Calculated properties

[r2SCAN+D3(BJ)] Sn3SeS5 (R3): a = 6.384 Å, lattice parameter c = 18.05 Å, density = 4.656 g/cc, nearest-neighbor distance averaged over all atoms = 2.581 Å, shortest Sn–X distance (X in the first shell) = 2.568 Å, distance from Sn to its farthest first-shell neighbor = 2.683 Å
[r2SCAN+D3(BJ)] WSTe (P-3m1, no. 164), +1.6% (0001) biaxial strain: a = 3.398 Å, lattice parameter c = 13.23 Å, density = 8.625 g/cc, nearest-neighbor distance averaged over all atoms = 2.533 Å, shortest Te–X distance (X in the first shell) = 2.713 Å, distance from Te to its farthest first-shell neighbor = 2.713 Å
[r²SCAN] Ti₄MoCo₃ (P4/mmm, no. 123): a = 3.036 Å, lattice parameter c = 11.80 Å, density = 7.084 g/cc, nearest-neighbor distance averaged over all atoms = 2.585 Å
[r2SCAN+D3(BJ)] WMo₃SSe₇ (P3m1, no. 156), external pressure of 1.5 GPa: a = 3.267 Å, lattice parameter c = 25.36 Å, density = 7.484 g/cc, nearest-neighbor distance averaged over all atoms = 2.500 Å, shortest S–X distance (X in the first shell) = 2.414 Å, distance from S to its farthest first-shell neighbor = 2.414 Å
[HSE] WAlO₄ (C2/m, no. 12), -2% (001) biaxial strain: a = 8.914 Å, cell length b = 5.593 Å, lattice parameter c = 4.641 Å, density = 7.897 g/cc, nearest-neighbor distance averaged over all atoms = 1.886 Å, shortest O–X distance (X in the first shell) = 1.877 Å; vs experimental value: WAlO4 (C2/m): a = 9.069, b = 5.705, c = 4.541 Å (X-ray diffraction, on the paper's own axes); unstrained WAlO4 (C2/m): density 7.69 g/cm³ (single crystal)
[r²SCAN] Nb2Pd (Fmmm), -1% biaxial strain in the (100) plane: a = 3.647 Å, cell length b = 4.256 Å, lattice parameter c = 12.91 Å, density = 9.687 g/cc, nearest-neighbor distance averaged over all atoms = 2.778 Å, shortest Nb–X distance (X in the first shell) = 2.778 Å
[r²SCAN] SnGe₉ (R3m, no. 160): a = 4.081 Å, lattice parameter c = 50.02 Å, density = 5.334 g/cc, nearest-neighbor distance averaged over all atoms = 2.472 Å
[GGA-PBEsol] FeIr₃ (P4/mmm, no. 123), +1.2% (110) biaxial strain: a = 3.781 Å, lattice parameter c = 3.808 Å, density = 19.30 g/cc, nearest-neighbor distance averaged over all atoms = 2.649 Å, shortest Fe–X distance (X in the first shell) = 2.649 Å, distance from Fe to its farthest first-shell neighbor = 2.697 Å; vs experimental value: unstrained FeIr3 (chengdeite, Pm-3m): density 19.3 g/cm³ (X-ray density)
[r²SCAN] Nb₂Cr₃Mo (R-3m, no. 166), +0.5% (0001) biaxial strain: a = 4.985 Å, lattice parameter c = 12.28 Å, density = 8.251 g/cc, nearest-neighbor distance averaged over all atoms = 2.635 Å, shortest Nb–X distance (X in the first shell) = 2.914 Å, distance from Nb to its farthest first-shell neighbor = 3.072 Å
[r²SCAN] CdHgSeTe (R3m, no. 160), +1% (0001) biaxial strain: a = 4.550 Å, lattice parameter c = 43.68 Å, density = 6.612 g/cc, nearest-neighbor distance averaged over all atoms = 2.740 Å, shortest Cd–X distance (X in the first shell) = 2.725 Å, distance from Cd to its farthest first-shell neighbor = 2.851 Å
[r²SCAN] TiNbCN (Pmm2, no. 25): a = 2.786 Å, cell length b = 2.990 Å, lattice parameter c = 5.171 Å, density = 6.431 g/cc, nearest-neighbor distance averaged over all atoms = 2.206 Å
[r2SCAN+rVV10] SnGe₃O₄ (P1, no. 1): a = 4.809 Å, cell length b = 5.114 Å, lattice parameter c = 5.348 Å, density = 5.064 g/cc, nearest-neighbor distance averaged over all atoms = 1.936 Å, shortest Ge–X distance (X in the first shell) = 1.893 Å
[HSE] Lu2Te3 (P21/m): a = 7.511 Å, cell length b = 4.297 Å, lattice parameter c = 10.80 Å, density = 7.147 g/cc, nearest-neighbor distance averaged over all atoms = 2.976 Å, ∠(a, c) of the conventional cell = 102.4 °; vs experimental value: Lu2Te3 (Fddd): density 7.8 g/cm³
[r2SCAN+D3(BJ)] ZnSb₂Se (R3m, no. 160): a = 4.063 Å, lattice parameter c = 24.01 Å, density = 5.628 g/cc, nearest-neighbor distance averaged over all atoms = 2.622 Å, average distance between Se and its 3 nearest neighbours = 2.431 Å
[r²SCAN] BaHfAs2O8 (C2/m), at 4 GPa: a = 8.158 Å, cell length b = 5.543 Å, lattice parameter c = 7.797 Å, density = 5.620 g/cc, nearest-neighbor distance averaged over all atoms = 1.792 Å, distance from O to its farthest first-shell neighbor = 1.696 Å
[GGA-PBEsol] zinc metavanadate (ZnV₂O₆) (C2, no. 5) (remark: doubtful: this method may have relaxed the cell to another structure than the given one): a = 9.799 Å, cell length b = 3.600 Å, lattice parameter c = 6.741 Å, density = 3.706 g/cc, nearest-neighbor distance averaged over all atoms = 1.737 Å, ∠(a, c) of the conventional cell = 97.18 °; vs experimental value: density 4350 kg/m³
[r²SCAN] SnPbGe₃Si₃ (Pm, no. 6): a = 5.872 Å, cell length b = 4.121 Å, lattice parameter c = 8.244 Å, density = 5.229 g/cc, nearest-neighbor distance averaged over all atoms = 2.474 Å, ∠(a, c) of the conventional cell = 90.24 °
[r2SCAN+D3(BJ)] HfTi2Te6 (P-31m), -2% biaxial strain in the (0001) plane: a = 6.536 Å, lattice parameter c = 6.720 Å, density = 6.946 g/cc, nearest-neighbor distance averaged over all atoms = 2.775 Å, shortest Hf–X distance (X in the first shell) = 2.833 Å, distance from Hf to its farthest first-shell neighbor = 2.833 Å
[GGA-PBEsol] FeCd2Ag (P4/mmm): a = 2.867 Å, lattice parameter c = 8.090 Å, density = 9.700 g/cc, nearest-neighbor distance averaged over all atoms = 2.800 Å, shortest Ag–X distance (X in the first shell) = 2.867 Å, distance from Ag to its farthest first-shell neighbor = 2.953 Å
[r²SCAN] FePt2Ni (P4/mmm), -1.5% uniaxial strain along [001]: a = 3.876 Å, lattice parameter c = 3.586 Å, density = 15.56 g/cc, nearest-neighbor distance averaged over all atoms = 2.640 Å, shortest Ni–X distance (X in the first shell) = 2.640 Å, distance from Ni to its farthest first-shell neighbor = 2.740 Å; vs experimental value: unstrained FePt2Ni (ferronickelplatinum, P4/mmm): a = 3.871, c = 3.635 Å, density 15.39 g/cm³ (calculated from X-ray cell)
[r²SCAN] La₂AgAl₇ (P4mm, no. 99): a = 4.359 Å, lattice parameter c = 11.13 Å, density = 4.514 g/cc, nearest-neighbor distance averaged over all atoms = 2.731 Å
[r²SCAN] Mg₃ZnSe₄ (R-3m, no. 166): a = 3.840 Å, lattice parameter c = 37.60 Å, density = 4.712 g/cc, nearest-neighbor distance averaged over all atoms = 2.706 Å, shortest Se–X distance (X in the first shell) = 2.678 Å, distance from Se to its farthest first-shell neighbor = 2.736 Å
[r²SCAN] Ru₂NiAl₃ (P-3m1, no. 164), +3% (0001) biaxial strain: a = 4.290 Å, lattice parameter c = 5.006 Å, density = 7.113 g/cc, nearest-neighbor distance averaged over all atoms = 2.493 Å, shortest Ni–X distance (X in the first shell) = 2.503 Å, distance from Ni to its farthest first-shell neighbor = 2.622 Å
[r²SCAN] CaGa₃Al (I4mm, no. 107), external pressure of 2 GPa: a = 4.295 Å, lattice parameter c = 10.62 Å, density = 4.683 g/cc, nearest-neighbor distance averaged over all atoms = 2.660 Å
[r²SCAN] Mg2ZnO3 (Pmmm): a = 2.990 Å, cell length b = 4.221 Å, lattice parameter c = 8.963 Å, density = 4.756 g/cc, nearest-neighbor distance averaged over all atoms = 2.104 Å
[HSE] β-bismuth tetratitanate, +1% (001) biaxial strain: a = 14.86 Å, cell length b = 3.798 Å, lattice parameter c = 10.17 Å, density = 6.258 g/cc, nearest-neighbor distance averaged over all atoms = 1.937 Å, shortest Bi–X distance (X in the first shell) = 2.122 Å; vs experimental value: unstrained Bi2Ti4O11 (C2/c): density 6.1 g/cm³ (single crystal, pycnometric)
[HSE06+D3] BaSeSO₆ (R3, no. 146), +0.8% (0001) biaxial strain: a = 6.446 Å, lattice parameter c = 17.34 Å, density = 2.749 g/cc, nearest-neighbor distance averaged over all atoms = 1.657 Å, shortest S–X distance (X in the first shell) = 1.437 Å, distance from S to its farthest first-shell neighbor = 1.437 Å
[r²SCAN] Cs2AgTlF6 (Fm-3m): a = 9.159 Å, density = 5.983 g/cc, nearest-neighbor distance averaged over all atoms = 2.416 Å, average distance between F and its 2 nearest neighbours = 2.290 Å
[r²SCAN] TiAu2 (I4/mmm): a = 3.434 Å, lattice parameter c = 8.582 Å, density = 14.50 g/cc, nearest-neighbor distance averaged over all atoms = 2.809 Å; vs experimental value: a = 3.419, c = 8.514 Å (C11b)
[HSE] CdGaSbSe (R3m, no. 160): a = 4.335 Å, lattice parameter c = 21.35 Å, density = 5.490 g/cc, nearest-neighbor distance averaged over all atoms = 2.569 Å, shortest Sb–X distance (X in the first shell) = 2.645 Å, distance from Sb to its farthest first-shell neighbor = 2.797 Å
[r2SCAN+D3(BJ)] Hf₃Se₂ (I4/mmm, no. 139), under uniaxial strain of +1% in the [110] direction: a = 3.553 Å, lattice parameter c = 16.73 Å, density = 10.90 g/cc, nearest-neighbor distance averaged over all atoms = 2.732 Å, shortest Se–X distance (X in the first shell) = 2.706 Å, distance from Se to its farthest first-shell neighbor = 2.839 Å
[r²SCAN] Ti2TaW5 (C2/m), +3% biaxial strain in the (001) plane: a = 5.692 Å, cell length b = 9.257 Å, lattice parameter c = 5.387 Å, density = 14.98 g/cc, nearest-neighbor distance averaged over all atoms = 2.691 Å, shortest Ta–X distance (X in the first shell) = 2.694 Å